PBE run on α-quartz silica [P3221], at 6 GPa finished: calculated bandgap = 6.1 eV; vs experiment: SiO2 (quartz, P3121) at ambient pressure: band gap = 9.0 eV (approximate)
r2SCAN run on ordered LiTa0.5Nb0.5O3 [R3] finished: calculated bandgap = 4.0 eV
WC run on Ti3Ta3Al2C4 [P-3m1], +2.4% biaxial strain in the (0001) plane, other dimensions held finished: calculated bandgap = 0.0 eV
PBE run on ordered Sb2S1.5Te1.5, two-dimensional crystal finished: calculated bandgap = 0.9 eV
HSE06@PBE run on TlGaSSe, two-dimensional crystal finished: calculated bandgap = 1.4 eV
HSE06@PBE run on SnMoO5 [Pm] finished: calculated bandgap = 2.3 eV
HSE06 run on In4NPAs2 [Cm], -1% biaxial strain in the (001) plane (remark: doubtful: the step to a band edge, which was taken from another method's bands, may not hold here) finished: calculated bandgap = 0.0 eV
HSE06@PBE run on CuPt-ordered GaP0.5As0.5, +1.5% uniaxial strain along [11-20] finished: calculated bandgap = 1.4 eV; vs experiment: unstrained GaP0.5As0.5 (alloy, F-43m): band gap = 2.0 eV (300 K)
revPBE run on vanadium disulfide [Pa-3] finished: calculated bandgap = 0.0 eV
PBE run on B8N7P [Cm], -0.8% uniaxial strain along [100] finished: calculated bandgap = 0.7 eV
HSE06 run on ordered PbZr0.5Ti0.5O3 [P4mm] finished: calculated bandgap = 3.8 eV
LDA run on SrMgS2 [P4/mmm] finished: calculated bandgap = 1.6 eV
HSE06 run on příbramite (CuSbSe2) [Pnma], +3% biaxial strain in the (001) plane, other dimensions held finished: calculated bandgap = 1.1 eV; vs experiment: unstrained CuSbSe2 (Pnma): band gap = 1.04 eV (powder, diffuse reflectance)
HSE03 run on K3Mo2O7Br [P63/mmc] finished: calculated bandgap = 4.1 eV
LDA run on ordered InTe0.25Se0.5S0.25 [R3m], -2.25% biaxial strain in the (0001) plane (remark: doubtful: the gap is so narrow that the bands may be crossed or inverted) finished: calculated bandgap = 0.1 eV
r2SCAN0 run on LuTaO4 [Cmmm] finished: calculated bandgap = 5.3 eV